Compound & Space group & Case & Method & Atomic volume [A^3/atom] & measured \\
\hline
Ga3In3P2Sb4 & #8 & - & r2SCAN meta-GGA & 28.7 & - \\
In2AlGaSe6 & #160 & uniaxial strain ε = -1.5% along [11-20] & r2SCAN+D3(BJ) & 25.2 & - \\
Rb2PbHfSe4 & P-1 & P2/m order & PET-MAD-S 1.6 (machine-learned potential) & 30.4 & - \\
RhPt5 & P4/mmm & - & DFT (PBEsol) & 14.8 & - \\
orthorhombic copper zinc silicon selenide & - & +2% equibiaxial strain in (010) & SevenNet-0 (machine-learned potential) & 22.3 & - \\
Ba7Sb3N2 & I4/mmm & - & r2SCAN meta-GGA & 35.4 & - \\
K2HgSnS2Te2 & Fmm2 & - & DFT (PBEsol) & 36.5 & - \\
Hg3Zn3Se4Te2 & #8 & - & PET-MAD-S 1.6+D3(BJ) (machine-learned potential) & 27.5 & - \\
Zr3Ni4Ge2Si2 & #71 & - & r2SCAN meta-GGA & 14.5 & - \\
Hf11Mo & Immm & - & r2SCAN meta-GGA & 21.7 & - \\
KAlSTe & #24 & - & PET-OMat-S (machine-learned potential) & 31.9 & - \\
Hf4FeCu3 & #47 & - & MACE-MPA-0 (machine-learned potential) & 16.5 & - \\
ilmenite-type CuVO3 & #148 & - & DFT (PBEsol) & 9.7 & - \\
NiAgAl2 & Fm-3m & - & AM05 & 13.8 & - \\
ScSeS & #2 & - & SevenNet-l3i5 (machine-learned potential) & 22.1 & - \\
niobium & #166 & - & r2SCAN meta-GGA & 18.5 & Nb (Im-3m): volume = 18.56 Å³/atom (diffraction) \\